| Formula | Symmetry | System | Functional | Remark | Result | experiment |
|---|---|---|---|---|---|---|
| Ga4NAs2Sb | I-4 | - | SevenNet-l3i5+D3(BJ) (machine-learned potential) | - | lowest zone-centre optic mode frequency (negative when imaginary) 68.79 cm⁻¹ | - |
| RbKNaTiOF5 | Imm2 | - | PBEsol | - | lowest zone-centre optic mode frequency (negative when imaginary) 30.84 cm⁻¹ | - |
| In3GaP2Sb2 | C2 | (100) in-plane biaxial strain of +3%, no out-of-plane cell relaxation | r2SCAN | - | lowest zone-centre optic mode frequency (negative when imaginary) 58.06 cm⁻¹ | - |
| BaPdAlGa | R3m | - | r2SCAN | doubtful | phonon contribution to the basal-plane electrical resistivity at 300 K 102.5 μΩ-cm; 300 K lattice-scattering resistivity along c 418.1 μΩ-cm; dimensionless electron–phonon coupling λel-ph 3.406; electronic mean free path at T = 300 K 1.786 nm | - |
| Cs2AgBiCl6 double perovskite | Fm-3m | - | PBEsol | - | elastic stiffness coefficient c44 8.08 GPa; Poisson's ratio from the Hill-averaged bulk and shear moduli 0.350; longitudinal sound velocity vl (polycrystalline) 3.169 km s⁻¹; transverse elastic wave velocity in the polycrystal 1.523 km s⁻¹; elastic Debye temperature θD 163.3 K | C44 8.55 GPa (single crystal, 293 K, Brillouin light scattering) |
| Zr4CdGa | I422 | - | MACE-MPA-0 (machine-learned potential) | - | B0 89 GPa | - |
| Ta2GaC | R3m | - | AM05 | - | calculated bandgap 0.00 eV | - |
| RbZnLuBr6 | P312 | - | PBEsol+D3(BJ) | - | directionally averaged hole effective mass (harmonic mean) 1.453 m0 | - |
| 4H-zinc sulfide | - | +2.4% (0001) biaxial strain | mBEEF | - | calculated direct band gap 2.897 eV | unstrained ZnS (4H, P63mc): band gap 3.85 eV |
| ordered Hg0.2Zn0.8Te | R3m | uniaxial [1-100] strain of +1.5% | r2SCAN | - | E(ε) − E(0) 1.226 meV per atom; uniaxial stress σ (positive in tension) 0.881 GPa | - |
| Li4CuNBrCl | Imm2 | +1% (010) biaxial strain | r2SCAN | - | lowest zone-centre optic mode frequency (negative when imaginary) 87.40 cm⁻¹; mean electronic dielectric constant ε∞ 3.998; direction-averaged n(0) 2.000 | - |
| LaSn2Ge2 | P-3m1 | in the unit cell of LaGa2Ge2 | r2SCAN | - | c-axis resistivity scaling figure of merit (ρ0λ) 11.74 10⁻¹⁶ Ω m² | - |
| CaO2 | C2/c | - | mTASK | - | calculated bandgap 5.19 eV | - |
| Ba2SiGeO6 | P21 | - | r2SCAN | - | elastic Debye temperature θD 335.2 K | - |
| LaFClI | R3m | - | PET-MAD-S 1.6+D3(BJ) (machine-learned potential) | - | mean atomic volume 27.5 Å³/atom | - |
| Sc6In3PN2 | C2/m | - | SOGGA11 | - | ΔEf -1.11 eV per atom | - |